Crystal  Space group  Case  Functional  Remark  Result  experiment
LaTeI  Pnma, no. 62  wavelength: 193, thickness: 2000, diameter: 50, bias: 3, gap: HSE06, bands: hse06  HSE06, with r2SCAN's spin-orbit correction  -  computed photodiode band gap 2.55 eV  -
WFeB  Pnma, no. 62  -  r2SCAN  -  formation energy per atom -0.30 eV/atom  -
Na3BeAlSi2O8  P21212  (011) surface  r2SCAN  -  IP 5.73 eV  -
NbRhSb  F-43m, no. 216  (211) facet  r2SCAN  -  surface formation energy 1.18 J/m²  -
YV3O9  P21/m  (010) surface  r2SCAN  perhaps lowered by a distortion  surface formation energy 0.60 J/m²  -
Tm4NiIn  F-43m, no. 216  -  r2SCAN, with independent particles  -  imaginary refractive index k of the film at 365 nm 2.59; film n at 365 nm 1.76  -
KBO2  R-3c  temperature: 300, mass of: K, mass: 7.0  Boltzmann equation in r2SCAN, with K's mass set to 7  -  average lattice thermal conductivity at 300 K (BTE, r2SCAN) with the atomic mass of one element changed 1.42 W/mK; phonon thermal conductivity κ_ph in the highest-κ direction at 300 K, from the Boltzmann equation with r2SCAN and a modified mass for one element 1.53 W/mK; lattice thermal conductivity along the least conductive direction at 300 K (BTE, r2SCAN, one element's atomic mass modified) 1.21 W/mK; lattice thermal conductivity anisotropy κ_max/κ_min at 300 K with one element's mass changed (BTE, r2SCAN) 1.26; isotopically pure average lattice thermal conductivity at 300 K (r2SCAN, BTE, one element's mass changed) 1.43 W/mK; mean relative phonon linewidth at 300 K (BTE, r2SCAN, one element's mass changed) 5.79 %  -
PbZn2SiN4  Pmn21, no. 31  -  HSE06  -  computed minimum direct energy gap 1.51 eV; computed SOC-corrected band gap 1.52 eV  -
MgTiIn2  P4/mmm, no. 123  -  r2SCAN+rVV10  -  crystallographic density D_x 6.25 g/cm3; decomposition energy ΔE_d (compound minus competing phases) -5 meV/atom; E_coh per atom 3.23 eV/atom; density of states at the Fermi level 0.23 per eV per atom  -
ErMn3Fe3Sn6  P6mm, no. 183  -  r2SCAN  -  crystallographic density D_x 8.46 g/cm3; decomposition energy ΔE_d (compound minus competing phases) 37 meV/atom; density of states at the Fermi level 0.52 per eV per atom  -
Sr2AuN  Cmcm, no. 63  -  r2SCAN  -  average volume per atom 23.5 Å3/atom  volume = 23.61 Å³/atom (diffraction)
ω-RuCu2Al7  -  -  r2SCAN  -  computed VBM–CBM gap 0.00 eV  -
BiSbTe3  P21/m  temperature: 600, bands: hse06, carriers: electrons, doping: 19  strained cells' levels (r2SCAN, without spin-orbit coupling)  -  conduction-band deformation potential 4.0 eV  -
BaSr3Ti4O12  P4/mmm, no. 123  -  r2SCAN+rVV10  -  formation energy per atom -3.52 eV/atom  -
CaCuGe2O6  C2/c, no. 15  -  r2SCAN+U  -  formation energy per atom -2.03 eV/atom  -
Al6IrO12  R-3, no. 148  -  r2SCAN  -  formation energy per atom -2.62 eV/atom  -